Simulation summary

We ran DFT (r2SCAN) on Ti$_{2}$Co$_{6}$B [Fm$\bar{3}$m] and found that its density of states within about 0.2 eV of the Fermi level is 0.261 states/eV per atom, its spin polarisation near the Fermi level is -81.42 % and its largest spin moment on one atom is 0.751 μB. When Ti$_{6}$ZnSn [P4/mmm] (uniaxial [001] strain of -1%) is calculated with MACE-MPA-0 (machine-learned potential), the volume is 17.1 Å³ per atom. When Ru$_{5}$Rh$_{3}$ [Im$\bar{3}$m] is calculated with DFT (r2SCAN), the volume is 14.4 Å³ per atom. We ran DFT (PBEsol) on β-Mn-type Mo$_{3}$Al$_{2}$C (uniaxial [111] strain of +1.6%) and found that its calculated band gap is 0.00 eV. In the lab, unstrained Mo3Al2C (P4132) shows a band gap of 0 eV (a metal, no gap). When orthorhombic KCNS is calculated with DFT-LDA, the calculated band gap is 3.79 eV. When Cu$_{2}$HgGeSe$_{3}$Te [Cm] is calculated with hybrid DFT (HSE06) (remark: doubtful), the calculated band gap is 0.45 eV. We ran PET-MAD-S 1.6+D3(BJ) (machine-learned potential) on LaFAt$_{2}$ [R3m] and found that its volume is 32.4 Å³ per atom. We ran optB88-vdW on BaSrRhGe [R3m] ((0001) biaxial strain, ε = -3%) and found that its density of states within about 0.2 eV of the Fermi level is 0.980 states/eV per atom. We ran DFT (PBEsol) on Zr$_{2}$O [P$\bar{3}$m1] (constrained to the Ti$_{2}$O lattice) and found that its density of states within about 0.2 eV of the Fermi level is 0.557 states/eV per atom and its mean Fermi velocity is 3.931 10⁵ m/s. We ran mTASK on Rb$_{3}$RhClF$_{5}$ [Cm] and found that its calculated smallest direct gap is 2.916 eV. We ran OFR2 on CuAgAl2S2Te2 [P1] (P1 order with 58% unlike pairs) and found that its calculated band gap is 0.99 eV. We ran r2SCAN+rVV10 on TiSTe [P3m1] and found that its density of states within about 0.2 eV of the Fermi level is 0.383 states/eV per atom.